Calculated properties

Q: What does DFT (PBE) give for the point defect H_i[0] in Ni (space group R-3m, #166) (under +1.6% of biaxial strain in the (111) plane, 27-atom cell, from the pure elements)?
A: The formation energy is 0.06 eV.

Task: estimate the r2SCAN meta-GGA result for a neutral Ge vacancy (next to 2 Ge, 2 Mo, 3 Si and 3 W) in WMoGe2Si2 (space group Amm2) (36-atom cell, from the pure elements).
Answer: formation energy 1.80 eV

Q: What does r2SCAN+D4 give for the CuPt-ordered In0.5Ga0.5Sb (11-20) surface (11.2 Å film)?
A: The electron affinity is 3.98 eV.

Task: estimate the PBE+D4 result for the (001) surface of α-cristobalite-like CO2 (space group P41212) (5.6 Å film).
Answer: ionization potential 9.05 eV

Q: What does r2SCAN meta-GGA give for the (100) surface of CoNiSi2 (space group P21) (13.2 Å film)?
A: The work function is 5.00 eV.

Task: estimate the DFT (PBEsol) result for the MoGeSi (110) surface (space group I4mm, #107) (11.6 Å film).
Answer: density of states within about 0.2 eV of the Fermi level 0.584 states/eV per atom

Task: estimate the r2SCAN+rVV10 result for ordered Hf0.25Zr0.5Ti0.25O2 (space group C222, #21) (remark: doubtful: it includes the strain energy of another functional's geometry).
Answer: energy of mixing from HfTi3O8 and HfZr3O8 in the C222 structure 13.69 meV/atom

Q: What does DFT (PBE) give for Li2Na5AgO4 (space group C2/m, #12)?
A: The mean distance from Ag to its 2 nearest neighbours is 2.032 Å and the mean distance from Na to its 2 nearest neighbours is 2.242 Å.

Q: What does PET-OMAD-S (machine-learned potential) give for MgCd3S2Te2 (space group R3m)?
A: The elastic constant C44 is 12.35 GPa, the Poisson's ratio (Hill average) is 0.360, the longitudinal speed of sound in a polycrystal is 3.670 km/s, the transverse speed of sound in a polycrystal is 1.718 km/s and the elastic Debye temperature is 187.8 K.

Task: estimate the SCAN result for RbMnSb (space group P4/nmm, #129) (under -1.5% of biaxial strain in the (001) plane (on the ordered crystal's own axes)).
Answer: largest spin moment on one atom 4.103 μB
In experiments on unstrained RbMnSb (P4/nmm), the ordered moment is 4.22 μB (for Mn, at 9.9 K, by neutron diffraction).

Q: What does PBE+D3(BJ) give for the point defect Sn_Ga in ordered In0.5Ga0.5Se0.5Te0.5 (space group P-6m2, #187) (under -0.5% of biaxial strain in the (0001) plane (on the ordered crystal's own axes), 1 in 8)?
A: The substitution energy is 0.98 eV.

Q: What does r2SCAN meta-GGA give for YGaAl2O6 (space group R3, #146)?
A: The mean electron effective mass is 0.41 electron masses.

Q: What does DFT (PBEsol) give for the EuPd2Si2 (100) surface (space group I4/mmm, #139) (4.2 Å film)?
A: The largest spin moment on one atom is 6.573 μB.

Q: What does WC give for HfSiC2 (space group R3m, #160)?
A: The calculated widest gap near the Fermi level is 1.206 eV and the calculated gap between filled and empty levels is 1.206 eV.

Task: estimate the DFT (PBEsol) result for ordered Sn0.25Si0.25Ge0.5O2 (space group Immm, #71).
Answer: density 5.974 g/cm³, mean distance to the nearest neighbour 1.849 Å, lattice constant a 5.841 Å, lattice constant b 6.258 Å, lattice constant c 6.389 Å and mean distance from Sn to its 6 nearest neighbours 2.018 Å

Task: estimate the SCAN result for a sheet of Ga2SeS (remark: doubtful).
Answer: ionization potential 6.24 eV

Task: estimate the SCAN result for the point defect Va_Cd[0] (next to 3 S and 1 Se) in ordered Cd0.5Zn0.5S0.5Se0.5 (space group P3m1, #156) (32-atom cell).
Answer: calculated widest gap near the Fermi level 1.473 eV and calculated gap between filled and empty levels 0.000 eV
Experimentally, Cd0.5Zn0.5S0.5Se0.5 (wurtzite, P63mc) has a band gap of 2.43 eV (film, 300 K, optical transmission).

Q: What does optB88-vdW give for the point defect P_Se (site 2 of 3) in NbWSe3Te (space group P3m1, #156) (1 in 12) (remark: doubtful: the average over energy may be far from the value at the Fermi level itself, and can even change the other way)?
A: The density of states within about 0.4 eV of the Fermi level is 0.462 states/eV per atom.

Task: estimate the DFT-LDA result for InBiSbAsSeTe5 (space group Pm) (remark: doubtful: it includes the strain energy of another functional's geometry).
Answer: formation energy -0.18 eV per atom

Q: What does DFT (PBE) give for Ti3CoPd2Ge3 (space group Amm2, #38)?
A: The lowest optical phonon at the zone centre (negative if imaginary) is 53.46 cm⁻¹.

Q: What does DFT (PBEsol) give for the point defect In_Ga[0] (site 1 of 3) in ordered In0.5Ga0.5As (space group P1, #1) (24-atom cell)?
A: The mean outward shift of the defect site's first shell of neighbours is 0.111 Å and the largest shift of a host atom is 0.124 Å.

Task: estimate the r2SCAN meta-GGA result for the RuVO4 (010) surface (space group P21/c, #14) (7.2 Å film).
Answer: work function 5.50 eV

Task: estimate the SevenNet-0 (machine-learned potential) result for RbSbO3 (space group Pm-3m, #221).
Answer: volume 13.7 Å³ per atom

Q: What does AM05 give for the point defect F_N in Ti2CN (space group R-3m, #166) (1 in 7)?
A: The density of states within about 0.4 eV of the Fermi level is 0.321 states/eV per atom.